Calculated properties

Calculations on TlNbO₄ in P2/c, No. 13 with HSE12s+SOC (remark: without LO-TO splitting) yield a highest-frequency Γ mode without LO–TO splitting of 823 cm^-1. With HSE06, we obtain for K₂HgSnSe₄ in I4̄2m, No. 121 (-3% biaxial strain parallel to (001)) (remark: without LO-TO splitting) a highest-frequency Γ mode without LO–TO splitting of 246 cm^-1. Calculations on In₅Ga₂P₅As₂ in R3m, No. 160 with LDA (remark: doubtful: it includes the strain energy of another functional's geometry) yield a ΔHf of -0.2 eV per atom. With rVV10, we obtain for HfSnS2Te2 in P-3m1 an electronic density of states near the Fermi level (within about 0.2 eV) of 0.214 states/eV per atom, a Voigt–Reuss–Hill shear modulus of 18.11 GPa, an E_VRH of 46.05 GPa, a single-crystal elastic constant C11 of 80.42 GPa, a single-crystal elastic constant C12 of 25.24 GPa and a single-crystal elastic constant C13 of 17.64 GPa. With LDA, we obtain for In₃GaAsBi₃ in R3m, No. 160 a wavenumber of the lowest-lying optical phonon at the Brillouin zone centre (negative if imaginary) of 22.25 cm^-1. With PET-OMAD-S (machine-learned potential), we obtain for SrPtSi3 in I4mm a ΔHf of -0.7 eV per atom. With rVV10, we obtain for Ge₂NiF₆ in P3̄, No. 147 a ΔHf of -2.0 eV per atom. Calculations on SrZnSn in P63/mmc with HSE06 (remark: doubtful: it includes the strain energy of another functional's geometry) yield a ΔHf of -0.6 eV per atom. Calculations on KAlGeO4 in I-4 (on the lattice of KAlSiO4) with PBEsol+D3(BJ) yield a theoretical bandgap of 4.3 eV. With PBEsol, we obtain for HfSeH2 in Pmn21 (+2% uniaxial strain along [100], other dimensions held) (remark: without LO-TO splitting) a highest-frequency Γ mode without LO–TO splitting of 1348 cm^-1. With PBEsol, we obtain for Cu₃AsSe₄ in P4̄3m, No. 215 an electronic density of states near the Fermi level (within about 0.2 eV) of 0.411 states/eV per atom, a Voigt–Reuss–Hill shear modulus of 20.74 GPa, an E_VRH of 56.82 GPa, a single-crystal elastic constant C11 of 91.62 GPa, a single-crystal elastic constant C12 of 63.46 GPa and a single-crystal elastic constant C44 of 26.88 GPa. In the lab, Cu3AsSe4 (I-42m) shows a shear modulus of 25.2 GPa (298 K, ultrasound) and a Young's modulus of 70 GPa (298 K). Calculations on ordered In₀.₅Ga₀.₅N in P3m1, No. 156 with HSE06 yield a cell volume per atom of 13 Å^3/atom. Calculations on ordered Cs₀.₅K₀.₅Br in R3̄m, No. 166 with BLYP+D3 yield a cell volume per atom of 45 Å^3/atom. With PBEsol, we obtain for MgZnGa4O8 in F-43m an ε∞ (isotropic average) of 3.936, a κl,avg (300 K) of 20.72 W/mK, an average κL at 300 K (isotopically pure) of 20.99 W/mK, an isotropically averaged refractive index n(λ → ∞) of 1.984 and an optical birefringence (extraordinary minus ordinary) of 0.000. In experiments on Zn0.5Mg0.5Ga2O4 (alloy, spinel, Fd-3m), the thermal conductivity is 10.34 W/(m K) (single crystal, 298 K) and the refractive index is 2.013 (single crystal, at 300 nm, ellipsometry). With PBEsol, we obtain for LaSc₃O₆ in R3, No. 146 (remark: doubtful) an average electron effective mass of 3.68 m0. With HSE06, we obtain for PdNi₂AgSn₂ in Cmmm, No. 65 (+0.8% biaxial strain parallel to (100)) an electronic density of states near the Fermi level (within about 0.2 eV) of 0.411 states/eV per atom, an energy relative to the unstrained structure of 0.950 meV per atom and an avg. in-plane stress (+ = tension) of 1.047 GPa. With SevenNet-l3i5 (machine-learned potential), we obtain for PdAuSb₂ in P3̄m1, No. 164 a K0 of 90 GPa. With PBEsol, we obtain for La3As2Se in Immm a ΔHf of -1.8 eV per atom. With rev-vdW-DF2, we obtain for InGaPSb in Pm a cell volume per atom of 28 Å^3/atom. Calculations on In₃NAs₂ in P3m1, No. 156 ([0001] axis strained uniaxially by -1.5%) with WC yield a theoretical bandgap of 0.0 eV. With HSE12, we obtain for SrMgIrGa in R3m (on the lattice of SrMgNiGa) (remark: doubtful) a mean Fermi speed of 5.493 10⁵ m/s. With r2SCAN, we obtain for ZrPtGe₂ in P4/nmm, No. 129 (in the unit cell of ZrCoGe₂) an electronic density of states near the Fermi level (within about 0.2 eV) of 0.387 states/eV per atom. With MACE-MPA-0 (machine-learned potential), we obtain for Mo₂IrNi in Cmmm, No. 65 a Voigt–Reuss–Hill shear modulus of 125.9 GPa, an E_VRH of 330.1 GPa, an isotropic Poisson ratio (VRH) of 0.311, a speed of sound (longitudinal, polycrystalline) of 5.938 km/s, a transverse sound velocity vt of the polycrystalline aggregate of 3.111 km/s and an elastic Debye temperature θD of 428.6 K. Calculations on NaTlS in P4/nmm, No. 129 with rev-vdW-DF2 (remark: doubtful) yield a directional harmonic mean hole mass ⟨1/mh*⟩⁻¹ of 0.676 m0. Calculations on Al4Si4As3P in Cm with r2SCAN+D3(BJ) (remark: doubtful) yield an average electron effective mass of 0.34 m0. With r2SCAN+D3(BJ), we obtain for alpha-titanium nitride bromide a cell volume per atom of 18 Å^3/atom. Experimentally, it has a volume of 18.26 Å³/atom (diffraction). With optB88-vdW, we obtain for Lu₂S₂Te in P3̄m1, No. 164 a ΔHf of -2.0 eV per atom. Calculations on Sc₂SnC in R3̄m, No. 166 with MS-PBEl yield a ΔHf of -0.7 eV per atom. With DD-RSH-CAM, we obtain for Mg₂ZnCdPt₂O₈ in Imm2, No. 44 ([010] axis strained uniaxially by +0.5%) a theoretical smallest direct gap of 3.997 eV. With LDA, we obtain for Y₂VAsO₈ in I4̄m2, No. 119 an average electron effective mass of 2.06 m0. With r2SCAN, we obtain for Ta5Ge in P2/m a cell volume per atom of 17 Å^3/atom. Calculations on Mg₂Cu₃PtZn₆ in Imm2, No. 44 with r2SCAN yield a cell volume per atom of 15 Å^3/atom.